1. cubic GeS in Fm-3m: MACE-MPA-0 (machine-learned potential) volume 20.3 Å³/atom; vs lab value: GeS (Pnma): volume 20.48 Å³/atom (diffraction)
2. LiBSiO₄ in I-4, neutral B antisite on the Si site, 35-atom supercell: PW91 net spin moment of the cell 1 μB, largest spin moment on one atom 0.185 μB
3. HfZrSe₂Te₂ in P2/m: r²SCAN+D3(BJ) density of states within about 0.2 eV of the Fermi level 0.082 states/eV per atom
4. Pt₂GeSi in P2₁/m, (010) slab, film thickness 7.3 Å: DFT (PBEsol) density of states within about 0.2 eV of the Fermi level 0.376 states/eV per atom